Simulation summary

Task: estimate the PET-OMat-S (machine-learned potential) result for NiSc2S4 (space group Fd-3m) (remark: not the ground state).
Answer: bulk modulus B0 66 GPa

Task: estimate the N12 result for Mo2Ge3 (space group C2/m).
Answer: density of states N(E) averaged over approximately EF ± 0.2 eV 0.488 states/eV per atom

Task: estimate the HSE06 result for Si7C (space group Pmm2) (lattice fixed to that of Ge7C).
Answer: theoretical VBM–CBM gap 0.52 eV

Task: estimate the PBEsol result for Ag4Zn2SnSiO8 (space group P1) (under biaxial strain of -2.4% in the (100) plane).
Answer: strain energy per atom 6.316 meV atom⁻¹ and mean in-plane stress σ∥ (positive = tensile) -2.837 GPa

Task: estimate the OFR2 result for Heusler MnCo2Sn (+3% uniaxial deformation along [110]).
Answer: magnetic moment per atom 1.26 μB per atom
As measured, unstrained MnCo2Sn (Fm-3m) has a saturation moment per atom of 1.258 μB (5 K, SQUID magnetometry).

Task: estimate the PBEsol result for Cs2InF5 (space group P4/mmm).
Answer: electron effective mass 0.60 m0

Task: estimate the PBEsol result for BaSrHgP2 (space group Cmc21).
Answer: hole effective mass (harmonic mean over directions) 0.249 m0

Task: estimate the HSE06 result for AuAgCl6 (space group P312) (+1.5% biaxial strain in the (0001) plane).
Answer: length of lattice vector a 6.342 Å, lattice parameter c 5.835 Å, mass density 4.228 g/cm³, average distance from each atom to its closest neighbor 2.389 Å, shortest Cl nearest-neighbour distance 2.338 Å and maximum first-shell Cl–neighbour separation r_max 2.747 Å

Task: estimate the r2SCAN result for MgFeCu2N (space group P4/mmm).
Answer: magnetic moment per atom 0.00 μB per atom

Task: estimate the r2SCAN result for a sheet of FeOCl (remark: not the ground state).
Answer: IP 7.23 eV

Task: estimate the r2SCAN result for Cs3AgGe4 (space group Pmmn).
Answer: formation energy per atom -0.27 eV/atom

Q: What does DD-r²SCANH give for C2H9N4O4As (space group Cc) (at 1.5 GPa)?
A: The theoretical VBM–CBM gap is 8.42 eV.

Q: What does OFR2 give for In2CuSn (space group Fm-3m) (under 4 GPa pressure)?
A: The volume is 21.0 Å^3/atom.

Q: What does SevenNet-l3i5 (machine-learned potential) give for UAgSi (space group P63/mmc)?
A: The formation energy per atom is -0.03 eV/atom.

Task: estimate the HSE06 result for Na2CaMnP2O8 (space group P-3m1).
Answer: largest local spin magnetic moment μ_spin 4.603 Bohr magnetons

Q: What does SevenNet-l3i5 (machine-learned potential) give for Sr3TiFe2O9 (space group P4/mmm)?
A: The volume is 12.1 Å^3/atom.

Q: What does PBEsol give for Cs2ReF6 (space group P-3m1) (-1.5% biaxial strain in the (0001) plane)?
A: The largest local spin magnetic moment μ_spin is 2.454 Bohr magnetons, the strain energy per atom is 1.690 meV atom⁻¹ and the mean in-plane stress σ∥ (positive = tensile) is -0.725 GPa.

Q: What does rVV10 give for C4H10Br2CuN10 (space group P-1) (under 2 GPa pressure)?
A: The largest local spin magnetic moment μ_spin is 0.511 Bohr magnetons.

Q: What does rVV10+SOC give for Zr3WSe8 (space group R-3m)?
A: The density of states N(E) averaged over approximately EF ± 0.4 eV is 0.456 states/eV per atom.

Task: estimate the HSE06 result for Ca2ScBiO6 (space group R-3).
Answer: formation energy per atom -2.51 eV/atom

Task: estimate the r2SCAN result for CoTi3Cu4 (space group P4mm).
Answer: length of lattice vector a 3.661 Å, lattice parameter c 7.814 Å, mass density 7.242 g/cm³, average distance from each atom to its closest neighbor 2.560 Å, shortest Ti nearest-neighbour distance 2.589 Å and maximum first-shell Ti–neighbour separation r_max 2.860 Å

Task: estimate the r²SCAN+rVV10 result for Li4FeN2 (space group Immm) (remark: doubtful: this method may have relaxed the cell to another structure than the given one).
Answer: volume 12.3 Å^3/atom

Task: estimate the GLLB-SC result for RbAlP (space group C2/m) (-1.6% uniaxial strain along [010]).
Answer: theoretical direct band gap 2.247 eV

Task: estimate the MACE-MPA-0 (machine-learned potential) result for Bi3NbO7 (space group C2221).
Answer: lowest optical phonon frequency at Γ (imaginary shown as negative) -97.18 cm⁻¹

Task: estimate the WC result for In3AlNSb3 (space group P3m1).
Answer: volume 28.5 Å^3/atom

Q: What does SevenNet-l3i5 (machine-learned potential) give for In5Ga2P6As (space group R3m)?
A: The bulk modulus B0 is 60 GPa.

Task: estimate the PBEsol+SOC result for UBi2O6 (space group P-3m1) (+3% biaxial strain parallel to (0001), zero out-of-plane strain).
Answer: theoretical direct band gap 1.651 eV

Q: What does r2SCAN give for Ga8P7Sb (space group I-42m) (under biaxial strain of -0.8% in the (001) plane)?
A: The electron effective mass is 0.35 m0.

Q: What does PBEsol give for HfZr2NiSi4 (space group Pm)?
A: The volume is 16.1 Å^3/atom.

Task: estimate the rev-vdW-DF2 result for Sb3S4 (space group R-3m).
Answer: formation energy per atom -0.26 eV/atom

Q: What does PET-OMat-S (machine-learned potential) give for HfTiAg3 (space group P4mm)?
A: The GH is 37.30 GPa, the Young's modulus (Voigt–Reuss–Hill average) is 100.9 GPa, the stiffness matrix element C11 is 130.6 GPa, the stiffness matrix element C12 is 118.2 GPa, the stiffness matrix element C13 is 90.13 GPa and the stiffness matrix element C33 is 166.6 GPa.

Task: estimate the HSE06 result for PbZrO3 (space group P21/m) (+2.4% uniaxial strain along [010]).
Answer: theoretical direct band gap 4.253 eV, strain energy per atom 3.231 meV atom⁻¹ and σ (uniaxial, tension positive) 2.997 GPa